Calculated properties

DFT-PBEsol run on LiCl₂ [P1̄] finished: volume = 22.6 Å³ per atom
DFT-PBEsol run on YNi₄As₂ [P4₂/mnm] finished: volume = 13.6 Å³ per atom
DFT-PBEsol run on Al₂SiTe [I4̄2d] finished: volume = 26.2 Å³ per atom
vdW-DF2 run on CrGaS₃ [Cmc2₁] finished: volume = 21.2 Å³ per atom
r2SCAN+SOC run on SrGaBi [Pnma] finished: volume = 32.3 Å³ per atom
HSE12s run on La₃Pt₃InGaSn [Pm] finished: volume = 23.1 Å³ per atom
DFT (LDA) run on Li4MgZnCd2As4 [I-42m] finished: volume = 18.5 Å³ per atom
SevenNet-l3i5 (machine-learned potential) run on BaZnOS [Pca2₁] finished: volume = 22.1 Å³ per atom [experiment: BaZnOS (Cmcm): volume 19.47 Å³/atom (240 K, diffraction)]
r2SCAN+D3(BJ)-ATM+SOC run on LaGeI [P3̄m1] finished: volume = 32.7 Å³ per atom
r2SCAN+SOC run on NbZnGa [P4/nmm] finished: volume = 15.5 Å³ per atom
DFT-r2SCAN run on Sc₂Co₃Cu₂Au₂ [Fmm2] finished: volume = 14.6 Å³ per atom
MACE-MPA-0 (machine-learned potential) run on delta-Pd2Al3 [P-3m1] finished: volume = 16.2 Å³ per atom